Calculated properties

indium in No. 225, spin polarization neglected by r2SCAN+rVV10 => cell volume per atom 26 Å³ per atom; vs experiment: In (I4/mmm): volume = 26.14 Å³/atom (diffraction)
(01-12)-oriented delafossite cuprous aluminate surface in No. 166 by DFT (r2SCAN) (remark: on (01−12), next to Cu and O) => dissociation barrier of adsorbed H2 (r2SCAN) 1.08 eV, H2 dissociation barrier starting from the gas-phase molecule at the r2SCAN level 0.993 eV, energy of dissociatively adsorbed H2 with adjacent fragments, using the r²SCAN functional 0.59 eV, r²SCAN transition state energy for dissociative chemisorption of H2 0.99 eV
Aurivillius-phase SBT in No. 36 by r2SCAN+rVV10 => closest approach in energy of the top valence band to the next lower band around the VBM 0.00 eV, minimum eigenvalue of the hole effective-mass tensor 2.95 m₀, maximum eigenvalue of the hole effective-mass tensor 3.60 m₀, energy separation between the VBM and the opposite-spin valence band edge 0.00 eV, splitting between the top two valence bands at the VBM 0.22 eV
ZnSnN2 in P3m1, (11-20) surface by r2SCAN+rVV10 => ionisation potential from a semi-local functional 4.65 eV, electron affinity (semilocal DFT) 3.42 eV
Cd3BeTe4 in No. 215 by HSE06+D3 => total magnetic moment per atom 0.0 μB/atom
(10-12)-oriented UCo4B surface in No. 191 by DFT (r2SCAN) => electron work function 4.2 eV
PrCd2Sb in No. 123 by r2SCAN+rVV10 => cell volume per atom 26 Å³ per atom
CuGa2AsTe2 in I-4m2 by HSE06 with spin-orbit coupling where it matters, averaged at 300 K, over all directions => direction-averaged hole mass from HSE06 0.35 m₀
Zr4Cd2O in No. 12, face: (1 0 0) by DFT (r2SCAN) => surface energy of the most stable (100) termination 1.16 J/m^2, work function of the most stable (100) termination 3.93 eV
(001)-oriented CuGeAs2 surface in No. 122 by DFT (r2SCAN) => surface energy 0.7 J/m^2
CuAu-ordered copper indium diselenide by r2SCAN+rVV10 => total magnetic moment per atom 0.0 μB/atom
NaSnP in No. 186 by r2SCAN+rVV10 => total magnetic moment per atom 0.0 μB/atom
Ag2GeTeO6 in No. 146 by DFT (r2SCAN) => enthalpy of formation -1.0 eV/atom
Cu2ZnSnS4 in I-42m, Ag on Cu's site by the study of a defect (r2SCAN, against HSE06's band edges) => formation energy of the defect with the Fermi level at mid-gap, under growth conditions that favour it 0.22 eV
Mg7In2 in C2/m by DFT (r2SCAN) => cell volume per atom 22 Å³ per atom
TiCu3Zn in Cmcm, (110) surface by DFT (r2SCAN) => surface energy 1.8 J/m^2